Crystal & Space group & Theory & Remark & Calculated band gap [eV] & experimental value \\
\hline
Tm4Pt17Al3 & Cm & r2SCAN & 4f levels left out & 0.00 & - \\
CsHS & P4/nmm & HSE06 & - & 4.02 & - \\
h-BN & P63/mmc & r2SCAN+D4 & - & 4.79 & band gap 6.1 eV (h-BN) \\
SrPtH4 & P4/mmm & HSE06 & - & 0.73 & - \\
antiperovskite Mg3SbN & - & HSE06 & - & 1.42 & Mg3SbN (Pm-3m): smallest direct gap 1.3 eV (film, 295 K, optical absorption onset) \\
Li3Sb(BO3)2 & P21/c & GW (G₀W₀@r2SCAN) & - & 4.53 & - \\
CsK2P11 & C2 & r2SCAN+rVV10 & - & 2.08 & - \\
AgBiF4 & R-3m & HSE06 & - & 4.34 & - \\
Cs2AgInP2 & Ibam & HSE06 & - & 1.68 & - \\
Li3Ga & Fm-3m & PBEsol & - & 0.00 & - \\
KPO2Br2 & C2/c & r2SCAN+rVV10 & - & 4.04 & - \\
CsNaH2 & P4/nmm & HSE06 & - & 3.74 & - \\
AgBiO2 & R-3m & r2SCAN & - & 1.16 & - \\
Sr-hardystonite (Sr2ZnSi2O7) & - & an optimally tuned hybrid with spin-orbit coupling & - & 7.55 & - \\
K2ZnSn & Cmcm & HSE06 & - & 0.58 & - \\
barite-type CsClO4 & - & r2SCAN & - & 6.58 & - \\
SrIrGe2 & Cmcm & r2SCAN & - & 0.00 & - \\
KGeIF2 & P21/m & HSE06 & - & 3.95 & - \\
LuBr3 & P63/mmc & HSE06+D3 & - & 3.73 & - \\
BaMg3S4 & Pm & DD-RSH-CAM with spin-orbit coupling & - & 4.17 & - \\
Ca3PN & Pm-3m & HSE06 & - & 1.61 & - \\
ordered Ga0.5Al1.5O3 & R3 & HSE06 & - & 6.88 & Ga0.5Al1.5O3 (alloy, R-3c): band gap 7.88 eV (film, XPS energy-loss onset) \\
ordered Sn0.5Si0.5O2 & Cmmm & HSE06 & - & 4.26 & - \\
Sc2Zr2OsPt3 & Pn-3m & r2SCAN & - & 0.00 & - \\